DFT (PBE) gives Pt₅SnPb (P4/mmm) a crystallographic density Dx of 16.58 g/cm3, a ⟨dNN⟩ of 2.832 angstrom, an a-axis lattice constant of 4.056 angstrom, a lattice constant c of 7.921 angstrom and a mean distance between the tin site and the 12 closest atoms of 2.850 angstrom.
DFT (PBE) predicts that YAlO3 (Cm) has a crystallographic density Dx of 4.218 g/cm3, a ⟨dNN⟩ of 1.898 angstrom, an a-axis lattice constant of 12.14 angstrom, a lattice parameter b of 3.476 angstrom, a lattice constant c of 7.035 angstrom and a ∠(a, c) of the conventional cell of 119.6 deg. Experiment gives YAlO3 (orthorhombic, Pnma) a density of 5.35 g/cm³ (single crystal, undoped).
DFT (LDA) gives ordered Au₃CrO₄Br₀.₅Cl₀.₅ (P4mm) a crystallographic density Dx of 8.322 g/cm3, a ⟨dNN⟩ of 2.030 angstrom, an a-axis lattice constant of 6.499 angstrom, a lattice constant c of 7.224 angstrom and a mean distance between the gold site and the 6 closest atoms of 2.657 angstrom.
DFT (PBE) predicts that Sc3RuC4 (Immm) has a crystallographic density Dx of 5.090 g/cm3, a ⟨dNN⟩ of 1.884 angstrom, an a-axis lattice constant of 3.323 angstrom, a lattice parameter b of 4.498 angstrom, a lattice constant c of 12.40 angstrom and a mean distance between the ruthenium site and the 4 closest atoms of 2.214 angstrom. In the lab, it shows a = 3.311, b = 4.489, c = 12.385 Å (293 K, diffraction, on the paper's own axes).
DFT (r2SCAN) predicts that HgTl2Te4 (I-4) has a crystallographic density Dx of 7.164 g/cm3, a ⟨dNN⟩ of 2.865 angstrom, an a-axis lattice constant of 6.363 angstrom, a lattice constant c of 12.82 angstrom and a mean distance between the thallium site and the 4 closest atoms of 2.894 angstrom.
DFT (PBEsol) predicts that SrTiO3 (Amm2) has a crystallographic density Dx of 5.154 g/cm3, a ⟨dNN⟩ of 2.062 angstrom, an a-axis lattice constant of 3.889 angstrom, a lattice parameter b of 5.511 angstrom, a lattice constant c of 5.517 angstrom and a minimum pair distance r_min around Ti sites of 1.895 angstrom. In the lab, SrTiO3 (Pm-3m) shows a density of 5.13 g/cm³ (synthetic).
DFT (PBE) gives CdP₂O₆ (C2/c) a crystallographic density Dx of 3.671 g/cm3, a ⟨dNN⟩ of 1.608 angstrom, an a-axis lattice constant of 10.44 angstrom, a lattice parameter b of 9.700 angstrom, a lattice constant c of 5.039 angstrom and a ∠(a, c) of the conventional cell of 106.5 deg. As measured, CdP2O6 (orthorhombic, P212121) has a density of 3.88 g/cm³ (X-ray diffraction).
DFT (PBE) gives PbGe₃SSe₃ (R3m) a crystallographic density Dx of 5.921 g/cm3, a ⟨dNN⟩ of 2.740 angstrom, an a-axis lattice constant of 4.029 angstrom, a lattice constant c of 41.54 angstrom and a mean distance between the lead site and the 6 closest atoms of 3.111 angstrom.
DFT (PBE) predicts that ordered In₀.₇₅Ga₀.₂₅Sb (P4̄3m) has a crystallographic density Dx of 5.368 g/cm3, a ⟨dNN⟩ of 2.780 angstrom, an a-axis lattice constant of 6.532 angstrom and a mean distance between the antimony site and the 4 closest atoms of 2.830 angstrom.
PBE+D3(BJ) predicts that Ga₂AlB₃As₆ (Amm2) has a crystallographic density Dx of 4.014 g/cm3, a ⟨dNN⟩ of 2.184 angstrom, an a-axis lattice constant of 7.205 angstrom, a lattice parameter b of 3.786 angstrom, a lattice constant c of 19.67 angstrom and a mean distance between the arsenic site and the 3 closest atoms of 2.185 angstrom.
PBE+D3(BJ) predicts that MoReSe₄ (P6̄m2) has a crystallographic density Dx of 8.559 g/cm3, a ⟨dNN⟩ of 2.525 angstrom, an a-axis lattice constant of 3.255 angstrom, a lattice constant c of 12.64 angstrom and a mean distance between the molybdenum site and the 6 closest atoms of 2.524 angstrom.
DFT (PBE) gives BaCaTi2O6 (P4/mmm) a crystallographic density Dx of 4.935 g/cm3, a ⟨dNN⟩ of 2.122 angstrom, an a-axis lattice constant of 3.963 angstrom, a lattice constant c of 7.909 angstrom and a mean distance between the calcium site and the 12 closest atoms of 2.748 angstrom.
DFT (PBEsol) gives 6H-SiC a crystallographic density Dx of 3.221 g/cm3, a ⟨dNN⟩ of 1.885 angstrom, an a-axis lattice constant of 3.079 angstrom, a lattice constant c of 15.11 angstrom and a minimum pair distance r_min around Si sites of 1.884 angstrom. Experimentally, it has a density of 3.22 g/cm³ (6H, ceramic, 298 K, hot-pressed SiC-N grade, minor sintering additives, about 0.6 wt% O) and a = 3.08 Å (wurtzite, 6-layer polytype, listed c/a implies six-layer (6H) cell).
DFT (PBE) gives ordered NbW₀.₅Mo₀.₅O₄ (Cmm2) a crystallographic density Dx of 7.054 g/cm3, a ⟨dNN⟩ of 2.007 angstrom, an a-axis lattice constant of 6.981 angstrom, a lattice parameter b of 7.000 angstrom, a lattice constant c of 5.719 angstrom and a mean distance between the molybdenum site and the 6 closest atoms of 2.031 angstrom.
DFT (PBE) gives ordered LiMg₀.₅Hg₀.₅ (Fm3̄m) a crystallographic density Dx of 5.508 g/cm3, a ⟨dNN⟩ of 2.859 angstrom, an a-axis lattice constant of 6.603 angstrom and a mean distance between the mercury site and the 8 closest atoms of 2.859 angstrom.
DFT (PBEsol) predicts that Au₃CuSi₄ (P2/m) has a crystallographic density Dx of 9.448 g/cm3, a ⟨dNN⟩ of 2.479 angstrom, a lattice parameter b of 3.859 angstrom, a lattice constant c of 6.575 angstrom, a ∠(a, c) of the conventional cell of 93.20 deg and a mean distance between the silicon site and the 6 closest atoms of 2.580 angstrom.
DFT (PBEsol) gives WAs₂ (I4/mmm) a crystallographic density Dx of 10.44 g/cm3, a ⟨dNN⟩ of 2.653 angstrom, an a-axis lattice constant of 3.093 angstrom, a lattice constant c of 11.09 angstrom and a mean distance between the arsenic site and the 10 closest atoms of 2.934 angstrom.
DFT (PBEsol) predicts that Ag₃Cu₄Al₅ (Cmm2) has a crystallographic density Dx of 6.645 g/cm3, a ⟨dNN⟩ of 2.524 angstrom, an a-axis lattice constant of 4.817 angstrom, a lattice parameter b of 8.390 angstrom, a lattice constant c of 8.813 angstrom and a d_avg (Ag site to first-shell neighbours) of 2.658 angstrom.
DFT (r2SCAN) predicts that HfMoN₂ (P6̄m2) has a crystallographic density Dx of 11.65 g/cm3, a ⟨dNN⟩ of 2.191 angstrom, an a-axis lattice constant of 2.980 angstrom and a lattice constant c of 5.605 angstrom.
DFT (LDA) gives CoNiSi₂ (P4mm) a crystallographic density Dx of 6.592 g/cm3, a ⟨dNN⟩ of 2.318 angstrom, an a-axis lattice constant of 3.061 angstrom, a lattice constant c of 4.671 angstrom and a mean distance between the cobalt site and the 6 closest atoms of 2.322 angstrom.
DFT (LDA) predicts that Pb₂ZrSnO₆ (P4/mmm) has a crystallographic density Dx of 8.813 g/cm3, a ⟨dNN⟩ of 2.194 angstrom, an a-axis lattice constant of 4.093 angstrom, a lattice constant c of 8.102 angstrom and a mean distance between the tin site and the 6 closest atoms of 2.030 angstrom.
DFT (PBEsol) gives Zr₂InN MAX phase a crystallographic density Dx of 7.617 g/cm3, a ⟨dNN⟩ of 2.461 angstrom, an a-axis lattice constant of 3.257 angstrom, a lattice constant c of 14.77 angstrom and a mean distance between the zirconium site and the 3 closest atoms of 2.251 angstrom. In the lab, it shows a density of 7.53 g/cm³ (hexagonal, X-ray density) and a = 3.27, c = 14.83 Å (MAX phase).
DFT (PBE) predicts that Si₂GeP₄ (P2₁/m) has a crystallographic density Dx of 2.660 g/cm3, a ⟨dNN⟩ of 2.272 angstrom, an a-axis lattice constant of 9.786 angstrom, a lattice parameter b of 3.727 angstrom, a lattice constant c of 9.931 angstrom and a ∠(a, c) of the conventional cell of 119.4 deg.
DFT (PBE) predicts that Pb2NbTiO6 (Pmm2) has a crystallographic density Dx of 8.255 g/cm3, a ⟨dNN⟩ of 2.120 angstrom, an a-axis lattice constant of 4.032 angstrom, a lattice parameter b of 8.060 angstrom, a lattice constant c of 4.030 angstrom and a mean distance between the niobium site and the 6 closest atoms of 2.021 angstrom.